When Ni4GeSi3 in R3 (-0.5% biaxial strain in the (11-20) plane) is calculated with r2SCAN, the volume is 11 Å³/atom.
When monoclinic platinum mercury oxide (PtHgO$_2$) in P2$_1$/c, monoclinic ([010] axis strained uniaxially by -2%) is calculated with PBEsol, the calculated band gap is 0.4 eV.
We ran HSE06@PBE on rhombohedral LaLuO$_3$ (lanthanum lutetium oxide) in R$\bar{3}$c, rhombohedral (under 8 GPa pressure) and found that its calculated band gap is 6.4 eV. Measurements on LaLuO3 (Pnma) find an optical gap of 5.6 eV (at an unstated temperature, on a single crystal).
When trigonal mercury cadmium telluride (Hg$_2$CdTe$_3$) in P3m1, trigonal is calculated with PBEsol, the volume is 34 Å³/atom.
When tetragonal intermetallic AgCuAl$_2$ in P4mm, tetragonal ([100] axis strained uniaxially by -3%) is calculated with PBEsol, the volume is 15 Å³/atom.
When TiN (titanium mononitride) (under biaxial strain of -4.5% in the (001) plane) is calculated with revPBE, the lowest optical phonon at the zone centre (negative if imaginary) is 419.8 cm⁻¹.
We ran PBE on ZnIn2SiO6 in R-3 (+3% biaxial strain in the (0001) plane) and found that its strain normal to the (0001) plane is -1.322 %.
We ran r2SCAN on cubic cesium lead tribromide ([110] axis strained uniaxially by -1.5%) and found that its calculated smallest direct gap is 1.830 eV.
When orthorhombic HgPbSSe in Pmm2, orthorhombic (under 4.5 GPa pressure) is calculated with PBE+D3, the volume is 24 Å³/atom.
When tetragonal CuBiSeO in P4/nmm, tetragonal is calculated with B3LYP, the calculated smallest direct gap is 1.616 eV.
We ran LDA (VWN) on TaHfCN in R3m and found that its density of states within about 0.2 eV of the Fermi level is 0.293 states/eV per atom and its mean Fermi velocity is 7.793 10⁵ m/s.
When orthorhombic zirconium titanium vanadium carbide (ZrTi$_2$VC$_4$) in Pmmm, orthorhombic (under biaxial strain of -1.2% in the (001) plane) is calculated with PBE+SOC, the density of states within about 0.2 eV of the Fermi level is 0.315 states/eV per atom.
We ran PBEsol on hexagonal tantalum niobium nitride (TaNbN$_2$) in P$\bar{6}$, hexagonal (under biaxial strain of -2.4% in the (0001) plane) and found that its density of states within about 0.4 eV of the Fermi level is 0.126 states/eV per atom, its energy relative to the unstrained cell is 27.64 meV/atom and its mean in-plane stress, positive in tension is -16.64 GPa.
When Hf in Fm-3m is calculated with PET-OMat-S (machine-learned potential), the bulk modulus is 89 GPa. In experiments on Hf (P63/mmc), the bulk modulus is 108.9 GPa (298 K).
We ran RPBE on monoclinic Ge$_6$SSe$_3$Te$_2$ in Cm, monoclinic and found that its energy of formation is -0.1 eV/atom.
When orthorhombic tin silicide (SnSi$_2$) in Imm2, orthorhombic (strained +2.25% in shear between [010] and [001]) is calculated with r2SCAN, the hole mass (harmonic mean over directions) is 0.151 m_e, the energy relative to the unstrained cell is 2.337 meV/atom and the shear stress is 1.349 GPa.